| Crystal | Symmetry | Case | Functional | Volume [Å³ per atom] | lab value |
|---|---|---|---|---|---|
| Fr2AgAsCl6 | Fm-3m | +1.2% biaxial strain in the (001) plane | MS-B86bl | 31 | - |
| Ti5Ga | Cmmm | - | GGA-PBEsol | 16 | - |
| Cu | Fm-3m | +0.5% biaxial strain in the (110) plane | PET-OMat-S (machine-learned potential) | 12 | unstrained Cu (Fm-3m): volume 11.81 Å³/atom (diffraction) |
| Al2B3N5 | I-4m2 | at 4 GPa | r²SCAN+D4 | 7 | - |
| InB3AsBi3 | Amm2 | - | HSE06 | 22 | - |
| SrAu5 | F-43m | - | PET-MAD-S 1.6 (machine-learned potential) | 21 | SrAu5 (P6/mmm): volume 21.10 Å³/atom (diffraction) |
| cubic boron nitride | - | -1.5% uniaxial strain along [111] | non-SCC DFTB (tight binding) | 6 | unstrained BN (F-43m): volume 5.91 Å³/atom (diffraction) |
| antiperovskite La3InO | Pm-3m | - | GGA-PBEsol | 25 | - |
| MoPt2 | Immm | - | GGA-PBEsol | 15 | volume 14.77 Å³/atom (diffraction) |
| Ta4InGeN2 | P-6m2 | - | optB86b-vdW | 15 | - |
| InAl2P3 | Imm2 | +2.4% biaxial strain in the (001) plane | SevenNet-0 (machine-learned potential) | 23 | - |
| Rb2NaTeH | P4/mmm | - | HSE06 | 32 | - |
| Ca8Zn3Ag | P422 | - | GGA-PBEsol | 30 | - |
| Ca2SeH2 | I4/mmm | - | HSE06 | 17 | - |
| CaInO2Br | C2/m | - | MACE-MPA-0 (machine-learned potential) | 20 | - |
| Zr2CO | R-3m | +0.5% uniaxial strain along [0001] | SevenNet-0 (machine-learned potential) | 13 | - |